First-principles data

Compound & Symmetry & Case & Functional & Remark & Static permittivity & measured \\
\hline
HfSiC2 & P3m1 & - & PBE & doubtful & 18.7 & - \\
ordered Hf0.5Zr0.5O2 & Cmmm & -3% equibiaxial strain in (001), other strain components zero & PBEsol & - & 28.2 & Hf0.5Zr0.5O2 (alloy, Pca21): static permittivity 33.66 (at 100 kHz, 12 nm ALD ferroelectric film between TiN electrodes, annealed at 500 °C, from butterfly-shaped voltage sweep, capacitance-voltage) \\
wurtzite MgTe & - & - & r²SCAN & - & 7.3 & static permittivity 6.1 (β, wurtzite) \\
zinc blende BP & - & biaxially strained by -2.4% in the (110) plane & PBEsol & - & 9.5 & unstrained BP (F-43m): static permittivity 11 \\
CuAlTi2O6 & R3 & biaxially strained by -1.5% in the (0001) plane & r²SCAN & doubtful & 24.7 & - \\
Ba2ZrTiO6 & Fm-3m & - & PBEsol & - & 103.6 & - \\
LaCaAlTiO6 & F-43m & - & PBEsol & - & 91.5 & - \\
wurtzite SiC & - & +1% [0001] uniaxial strain, lateral dimensions fixed & PBE & - & 10.6 & unstrained SiC (phase not stated): static permittivity 9.72 (300 K) \\
Zr3SiO8 & P-43m & - & PBEsol & - & 19.7 & - \\
AlN & Fm-3m & - & r²SCAN & - & 17.9 & AlN (wurtzite, P63mc): static permittivity 8.5 (300 K) \\
SnSi3O8 & C2 & - & PBE & - & 4.7 & - \\
MgCd3Te4 & Amm2 & - & PBE & doubtful & 11.1 & - \\
MgCdZnO3 & Imm2 & -1.5% [100] uniaxial strain & PBE & doubtful & 9.9 & - \\
ordered Sc0.5Al0.5N & R-3m & - & LDA & - & 30.6 & - \\
NaLiHfMoO6 & R3 & - & PBEsol & - & 41.8 & - \\
ordered In0.5Ga0.5S & P-3m1 & - & PBE+D3(BJ) & doubtful & 9.5 & - \\
CsSbP2O8 & P-3 & +0.8% [0001] uniaxial strain & PBEsol & - & 7.3 & - \\
ZnO & P42/mnm & - & PBE & doubtful & 10.2 & ZnO (P63mc): static permittivity 8.8 (298 K) \\
LiCl & P63/mmc & - & RPBE+D3 & - & 18.3 & LiCl (NaCl type, Fm-3m): static permittivity 11.05 \\
InAl2N3 & P3m1 & -4.5% biaxial strain in the (0001) plane & PBEsol & doubtful & 9.8 & - \\
MgZnO2 & P4/mmm & +1% biaxial strain in the (001) plane & PBE & - & 19.4 & - \\
LaYO3 & P21/m & - & PBEsol & - & 20.8 & LaYO3 (Pnma): static permittivity 29 (film, La2O3 and Y2O3 combined 1:1) \\
RbMgF3 & Pm-3m & in the CsMgF3 lattice & PBEsol & - & 7.9 & - \\
Cs2SiF6 & Fm-3m & - & r²SCAN & - & 4.9 & - \\
CuAu-ordered GaP0.5As0.5 & - & +1% [001] uniaxial strain, lateral dimensions fixed & PBEsol & doubtful & 14.5 & - \\
hexagonal InGaO3 & - & +1% [0001] uniaxial strain & PBEsol & - & 12.8 & - \\
α-ZrNI & Pmmn & - & PBE+D3(BJ) & doubtful & 16.8 & - \\
Li3As & P63/mmc & - & PBEsol & - & 12.0 & - \\
InAlPAs & Pmm2 & biaxially strained by -3% in the (001) plane & PBEsol & doubtful & 13.0 & - \\
MgO & Fm-3m & biaxially strained by -1.6% in the (001) plane & PBE & - & 10.3 & unstrained MgO (Fm-3m): static permittivity 9.8 (bulk) \\
ScAl2N3 & Cmc21 & - & PBE & - & 11.8 & - \\
cubic CeO2 & - & - & PBE & - & 31.7 & static permittivity 26 (bulk) \\